Calculated properties

Task: estimate the SevenNet-l3i5 (machine-learned potential) result for Lu3S4 (C2/m).
Answer: elastic Debye temperature θD 251.8 K

Q: What does DFT-HSE06 give for Ti2IrAg (P4/mmm)?
A: The elastic Debye temperature θD is 341.1 K.

Q: What does DFT-PBEsol give for O3RuSb (R3c)?
A: The elastic Debye temperature θD is 425.4 K.

Q: What does PET-OMat-S (machine-learned potential) give for O8ScV2Y (I-4)?
A: The elastic Debye temperature θD is 509.1 K.

Task: estimate the DFT-PBEsol result for NaScS2 (R3m).
Answer: elastic Debye temperature θD 399.1 K

Q: What does DFT-PBEsol give for AgAl2Ti (P4mm)?
A: The elastic Debye temperature θD is 336.3 K.

Experiment gives SrTiO3 (Pm-3m) a Debye temperature of 515 K (from heat capacity below 9 K, on a single crystal).
Q: What does DFT-PBEsol give for strontium titanate (SrTiO3) (P21/m)?
A: The elastic Debye temperature θD is 393.5 K.

Task: estimate the DFT-HSE06 result for Au2ScSn (P4/mmm).
Answer: elastic Debye temperature θD 211.4 K

Task: estimate the DFT-PBEsol result for Gd3OZr (P-4m2).
Answer: elastic Debye temperature θD 259.5 K

Q: What does DFT-PBEsol give for AsBeK (P-6m2)?
A: The elastic Debye temperature θD is 375.7 K.

Q: What does PET-OMAD-S (machine-learned potential) give for AgLaMoO8W (I-4)?
A: The elastic Debye temperature θD is 238.8 K.

Task: estimate the DFT-PBEsol result for K2NaLiZn2S4 (C222).
Answer: elastic Debye temperature θD 254.3 K

Task: estimate the DFT-r2SCAN result for CaO6PbTi2 (Amm2).
Answer: elastic Debye temperature θD 419.6 K

Task: estimate the DFT-r2SCAN result for BeCd3Se2Te2 (Cmm2).
Answer: elastic Debye temperature θD 203.2 K

Q: What does Stillinger-Weber (force field) give for Cd5S4Te2Zn (Cm)?
A: The elastic Debye temperature θD is 279.2 K.

Q: What does DFT-PBEsol give for OSZn2 (I-42d)?
A: The elastic Debye temperature θD is 370.0 K.

Q: What does DFT-HSE06 give for CuRhZr4 (Cmmm)?
A: The elastic Debye temperature θD is 333.0 K.

Task: estimate the DFT-PBEsol result for Co3Rh (Pm-3m).
Answer: elastic Debye temperature θD 487.9 K

Q: What does DFT-PBEsol give for Ra2YPO6 (Fm-3m)?
A: The elastic Debye temperature θD is 459.6 K.

Q: What does BLYP+D4+SOC give for FrCu3S2 (P-3m1)?
A: The elastic Debye temperature θD is 149.4 K.

Q: What does DFT-PBEsol give for C3Lu2N6 (C2/m)?
A: The elastic Debye temperature θD is 427.7 K.

Task: estimate the DFT-r2SCAN result for GeHfO3 (P21/m).
Answer: elastic Debye temperature θD 373.7 K

Task: estimate the DFT-r2SCAN result for vanadium diphosphide (VP2) (C2/m).
Answer: elastic Debye temperature θD 731.4 K

Task: estimate the WC result for O6PbTiZn2 (R3).
Answer: elastic Debye temperature θD 444.7 K

Task: estimate the DFT-PBEsol result for Rh2PtSn (P4/mmm).
Answer: elastic Debye temperature θD 357.3 K

Task: estimate the HSE12 result for Bi2CdCs2Sr (P-4m2).
Answer: elastic Debye temperature θD 117.7 K

Task: estimate the DFT-PBEsol result for GeSi4C4Sn (I-4).
Answer: elastic Debye temperature θD 729.4 K

Task: estimate the DFT-r2SCAN result for GeSiO4 (Cmmm).
Answer: elastic Debye temperature θD 943.5 K

Task: estimate the DFT-PBEsol result for BGa3N2P2 (Pm).
Answer: elastic Debye temperature θD 580.0 K

Task: estimate the DFT-PBEsol result for AlMo3Nb2 (Cmmm).
Answer: elastic Debye temperature θD 390.7 K

Task: estimate the DFT-PBEsol result for CuCNSe (P63mc).
Answer: elastic Debye temperature θD 252.6 K

Task: estimate the MACE-MPA-0 (machine-learned potential) result for OP4Pd2S11 (P2).
Answer: elastic Debye temperature θD 228.6 K